DFT results

compound	symmetry	functional	average volume per atom [Å3/atom]	expt.
N$_2$S$_3$O	No. 9	optB86b-vdW	18.3	-
ZrV$_2$O$_6$	No. 8	HSEsol	11.0	-
In$_2$ZrSe$_3$	No. 11	r2SCAN+rVV10	27.2	-
fluoborite (Mg$_3$(BO$_3$)F$_3$)	-	r²SCAN	10.3	volume = 10.41 Å³/atom (diffraction)
LuZrN2	R-3m	r²SCAN	12.5	-
PtSnSe	No. 198	vdW-DF3-opt2	21.1	-
NaLiMgS2	P3m1	r²SCAN	19.5	-
Y$_2$ZrO$_5$	No. 63	r²SCAN	15.6	-
AgMg$_2$InS$_4$	No. 31	r²SCAN	23.7	-
AuIn3O6	P-1	r²SCAN	12.4	-
SbCl2F	P21/c	r²SCAN	26.3	-
PrCuIn	No. 189	r2SCAN+rVV10	22.5	-
AgMg$_2$InTe$_4$	No. 121	r2SCAN+rVV10	33.4	-
ScCo$_6$Ge$_6$	No. 191	r²SCAN	12.8	-
Er3GaTe2	Immm	r2SCAN+rVV10	27.1	-
TlBaAg$_2$Te$_4$	No. 107	r2SCAN+rVV10	30.4	-